Computed values

HSEsol gives monoclinic CI<sub>3</sub>F<sub>3</sub>Ge (space group C2/m) a calculated band gap of 3.3 eV.
r2SCAN+D3(BJ) predicts that trigonal HfVPb<sub>3</sub>S<sub>10</sub> (space group P3m1) has a calculated band gap of 0.0 eV.
WC gives monoclinic ordered Hf<sub>1.5</sub>Zr<sub>0.5</sub>C (space group Pm) (+2% [010] uniaxial strain) a calculated band gap of 0.0 eV.
DFT-HSE06 predicts that monoclinic CuCPS (space group Pm) has a calculated band gap of 1.0 eV.
DD-r2SCANH predicts that Cs2PtTe2 (space group Immm) has a calculated band gap of 2.0 eV.
HSE12s gives monoclinic Co<sub>2</sub>NiAg (space group P2<sub>1</sub>/m) a calculated band gap of 0.0 eV.
When AgAlS2 (I-42d) is measured, the band gap is 3.13 eV (single crystal, room-temperature gap). DFT-HSE06 gives chalcopyrite AgAlS<sub>2</sub> a calculated band gap of 3.2 eV.
DD-PBE0 predicts that MgCu2SiS2TeSe (space group Cm) (Cm order with 67% unlike pairs) has a calculated band gap of 1.8 eV.
LDA (VWN) gives monoclinic Fe<sub>2</sub>Pd<sub>3</sub>Ni<sub>3</sub> (space group Pm) (+1.5% (001) biaxial strain) a calculated band gap of 0.0 eV.
DFT-HSE06 gives trigonal HfSn<sub>2</sub>PtS<sub>8</sub> (space group P3m1) (+3.6% (0001) biaxial strain) a calculated band gap of 1.3 eV.
r2SCAN0 gives In2PbZrO6 (space group R3) a calculated band gap of 4.6 eV.
DFT-HSE06 predicts that trigonal La<sub>2</sub>Sc<sub>3</sub>LuO<sub>9</sub> (space group P3m1) (constrained to the La<sub>2</sub>Y<sub>3</sub>LuO<sub>9</sub> lattice) has a calculated band gap of 4.8 eV.